DFT results

- zinc chromium telluride ZnCr2Te4 (No. 227): r2SCAN+rVV10 formation energy -0.48 eV/atom
- sodium thallium nickel fluoride NaTlNiF6 (No. 163): HSE06 (remark: without scattering by spins) lattice thermal conductivity along a at 300 K by the Boltzmann equation in HSE06 1.85 W/(m K), lattice thermal conductivity along b at 300 K by the Boltzmann equation in HSE06 1.85 W/(m K), lattice thermal conductivity along c at 300 K by the Boltzmann equation in HSE06 0.81 W/(m K), mean lattice thermal conductivity with one isotope of each element at 300 K by the Boltzmann equation in HSE06 1.51 W/(m K), lattice thermal conductivity in its best direction at 300 K by the Boltzmann equation in HSE06 1.85 W/(m K)
- calcium neodymium niobium oxide Ca2NdNbO6 (No. 7), temperature: 300: Boltzmann equation in the hybrid HSE06 mean lattice thermal conductivity at 300 K by the Boltzmann equation in HSE06 1.52 W/(m K), lattice thermal conductivity in its worst direction at 300 K by the Boltzmann equation in HSE06 1.46 W/(m K), ratio of the best direction's lattice thermal conductivity to the worst's at 300 K by the Boltzmann equation in HSE06 1.11, mean width of the phonons, as a share of their frequency, at 300 K by the Boltzmann equation in HSE06 5.69 %, share of the lattice thermal conductivity that is tunnelling between modes at 300 K by the Boltzmann equation in HSE06 42.29 %
- intermetallic Sc2RhAl (No. 225), spin-orbit: if heavy: r²SCAN logarithmic mean energy of the phonons that couple in r2SCAN, with any correction for spin-orbit coupling 13.0 meV, London penetration depth without defects in r2SCAN, with any correction for spin-orbit coupling 55 nm, coherence length without defects in r2SCAN, with any correction for spin-orbit coupling 4679 nm, product of λ and the phonons' mean square energy in r2SCAN, with any correction for spin-orbit coupling 121 meV²
- zavaritskite (BiOF): r2SCAN+rVV10 net magnetic moment 0.00 μB/atom
- Pb2TeS (R-3m): phonons at Γ and the response to a field (r2SCAN) polar phonon's effective energy 20 meV
- lithium scandium sulfide LiScS2 (No. 166): r²SCAN density 2.69 g/cm³, energy above competing phases -84 meV/atom, cohesive energy 4.90 eV/atom
- SbSiTe3 (No. 148), gap: HSE06, wavelength: 589, thickness: 500: an independent-particle absorption spectrum with spin-orbit coupling (r2SCAN, with HSE06's shift) calculated height of the onset of absorption above the band gap with spin-orbit coupling 0.17 eV, refractive index at 589 nm with spin-orbit coupling 4.36, birefringence at 589 nm with spin-orbit coupling 0.118
- zirconium lead oxide Zr3PbO (No. 63): Eliashberg theory (on r2SCAN's linear response, with PBEsol's spin-orbit correction) coherence length without defects 13.7 nm, product of λ and the phonons' mean square energy in r2SCAN, with any correction for spin-orbit coupling 438 meV², logarithmic mean energy of the phonons that couple in r2SCAN, with any correction for spin-orbit coupling 13.7 meV
- shcherbinaite (V2O5): Boltzmann equation in the hybrid HSE06+D3 ratio of the lattice thermal conductivity in HSE06 at 300 K in the best direction to that in the worst 3.9, share of the lattice thermal conductivity that is tunnelling between modes at 300 K by the Boltzmann equation in HSE06 5.21 %, mean width of the phonons, as a share of their frequency, in HSE06 at 300 K 2.3 %, lattice thermal conductivity in HSE06 at 300 K in the worst direction 2.69 W/(m K), mean lattice thermal conductivity at 300 K by the Boltzmann equation in HSE06 6.53 W/(m K); vs experiment: thermal conductivity = 4.4 W/(m K) (298 K)
- rhodium tin antimonide Rh4SnSb12 (No. 204): r²SCAN net magnetic moment 0.00 μB/atom
- titanite-type CaAlTaO5: G0W0 from r2SCAN complexity factor of the holes by G0W0 2.7, hole mass by G0W0, in the lightest direction 1.82 mₑ, hole mass by G0W0, in the heaviest direction 11.51 mₑ, assured complexity factor of the holes by G0W0 2.7, assured density-of-states mass of the holes by G0W0 4.83 mₑ
- copper beryllium gallium selenide CuBeGaSe3 (No. 9), (33-1)-oriented surface: r²SCAN surface energy 0.49 J/m2
- cadmium zinc sulfide CdZn2S3 (No. 44): HSE06 net magnetic moment 0.00 μB/atom
- sodium chromium fluoride NaCrF4 (No. 14): r2SCAN+U volume 12.4 Å³/atom; vs experiment: volume = 12.66 Å³/atom (diffraction)
- MgHfO3 (R3c): HSE06 volume 11.4 Å³/atom
- (11-20)-oriented ZnAlPS surface (No. 160): r²SCAN ionization energy 6.07 eV
- PaHfCo2 (I4/mmm): r2SCAN, from the optical spectrum plasma energy of the free electrons 3.02 eV
- Lu3Sb5O12 (No. 217): r²SCAN shear modulus 48 GPa, Young's modulus 120 GPa
- bismuth iron oxide Bi2FeO6 (No. 150): r2SCAN+U formation energy -1.24 eV/atom
- CuAlTeSe (Cc): HSE06 calculated least direct gap 2.22 eV, calculated band gap with spin-orbit coupling 2.11 eV
- lanthanum zinc palladium oxide La2ZnPdO6 (No. 14): r²SCAN lattice thermal conductivity along a at 300 K by the Boltzmann equation in r2SCAN 4.20 W/(m K), lattice thermal conductivity along b at 300 K by the Boltzmann equation in r2SCAN 3.25 W/(m K), lattice thermal conductivity along c at 300 K by the Boltzmann equation in r2SCAN 4.28 W/(m K), free path beyond which half of the heat is carried at 300 K by the Boltzmann equation in r2SCAN 39.4 nm, mean lattice thermal conductivity with one isotope of each element at 300 K by the Boltzmann equation in r2SCAN 3.88 W/(m K), share of the heat-carrying phonons' scattering that is by four-phonon collisions at 300 K by the Boltzmann equation in r2SCAN 6.1 %
- (100)-oriented Mg2CdTeSe2 surface (No. 36): r²SCAN surface energy 0.34 J/m2
- Sc3SbSe2 (No. 164): r2SCAN, from the optical spectrum plasma energy of the free electrons 4.00 eV